Computed values

CoFe (space group R-3m) by PBEsol+DMFT → calculated band gap E_g 0.0 eV; vs experimental value: CoFe (phase not stated): band gap = 0 eV (metallic, no gap)
ordered Fe3Si0.5Ge0.5 (space group P4/mmm, #123) by WC → calculated band gap E_g 0.0 eV
Sn2PtSe6 (space group C2/m), sheet, 1 layer by HSE06 → calculated band gap E_g 1.8 eV
V2SnPt2Se10 (space group Cm, #8), two-dimensional structure, 1-layer by rVV10 → calculated band gap E_g 0.0 eV
Ga2Al3AsSb4 (space group Cm, #8) by r2SCAN+D3(BJ)-ATM → calculated band gap E_g 0.8 eV
TiMnO4 (space group P2/c, #13), (001) face, 7.3 Å thick film by LDA (remark: not the ground state; doubtful: the gap is so narrow that the bands may be crossed or inverted) → calculated band gap E_g 0.1 eV
Nb3W3Mo2 (space group Immm, #71), (010) face, 9.0 Å thick film by PBEsol → calculated band gap E_g 0.0 eV
LiRhS2 (space group P-3m1), (10-10) surface, 6.2 Å film by PBEsol+DMFT → calculated band gap E_g 0.6 eV
Cs2Ge3Te5 (space group C2/m, #12), (010) face, 4.3 Å thick film by HISS → calculated band gap E_g 1.2 eV
Ca2Pd2Cu (space group Fdd2) by HSE06 → calculated band gap E_g 0.0 eV
ZrMn2B2 (space group I4/mmm, #139), (100) face, 11.8 Å thick film by HSE06 → calculated band gap E_g 0.0 eV
SrAgP (space group P6_3/mmc, #194) by HSE06 → calculated band gap E_g 0.9 eV
ScRuPtSn (space group I-4m2, #119), (100) face, 4.3 Å thick film by PBEsol+DMFT → calculated band gap E_g 0.0 eV
CdZnSSe (space group Pm, #6) by r2SCAN → calculated band gap E_g 1.4 eV; vs experimental value: Cd0.5Zn0.5S0.5Se0.5 (wurtzite, P63mc): band gap = 2.43 eV (film, 300 K, optical transmission)
ScTaO4 (space group Pmn2_1, #31), (100) face, 3.9 Å thick film by HSE06 → calculated band gap E_g 6.4 eV
BaRh2GeP (space group I4mm, #107), (100) face, 8.0 Å thick film by HSE06 → calculated band gap E_g 0.0 eV
Ge8Sn4SeSTe10 (space group Cm) by HISS (remark: doubtful: the cells may differ in a second way, such as a distortion that only some of them made, so their differences needn't come from the stated change) → calculated band gap E_g 0.5 eV
Ti2ZrMoSe8 (space group C2/m, #12) by vdW-DF-C09 → calculated band gap E_g 0.0 eV
Li6P2Te7Se (space group Pm, #6) by DD-r2SCANH → calculated band gap E_g 1.9 eV
Sr4SnP (space group P4/mmm, #123) by PBEsol → calculated band gap E_g 0.0 eV
TaIrZn2 (space group I-4m2, #119), (100) face, 10.4 Å thick film by HSE06 → calculated band gap E_g 0.0 eV
Mg2ZnSSe2 (space group Cmc2_1, #36), (100) face, 12.3 Å thick film by HISS+SOC → calculated band gap E_g 4.0 eV
full-Heusler MnCo2Al, (110) face, 8.0 Å thick film by HSE06 → calculated band gap E_g 0.0 eV
Ag2Al (space group P2_1/m, #11), (010) face, 10.4 Å thick film by HISS → calculated band gap E_g 0.0 eV
Ta2Nb5, (0001) thin film, ~13 Å thick ({111} of the parent cubic lattice) by HSE06 → calculated band gap E_g 0.0 eV
Y5S6 (space group C2/m, #12), (010) face, 5.8 Å thick film by HSE06 → calculated band gap E_g 0.0 eV
Ag2CuSnSe4 (space group I-4, #82), (100) face, 14.7 Å thick film by r2SCAN → calculated band gap E_g 0.0 eV
VCrRu10 (space group P1, #1) by PBEsol → calculated band gap E_g 0.0 eV
CdPbHg6Se8 (space group Pm) by HSE06 → calculated band gap E_g 0.5 eV
Yb2H2BrCl (space group P4mm) by HSE06 (remark: doubtful: two programs disagree under PBEsol) → calculated band gap E_g 2.7 eV
NiAs-type AlP (space group P6_3/mmc, #194) by HSE06 → calculated band gap E_g 0.0 eV; vs experimental value: AlP (F-43m): band gap = 2.45 eV (300 K, indirect absorption edge)
ordered Hg0.5Zn0.5Te (space group Pmn2_1, #31), (100) face, 8.9 Å thick film by HISS+SOC → calculated band gap E_g 1.9 eV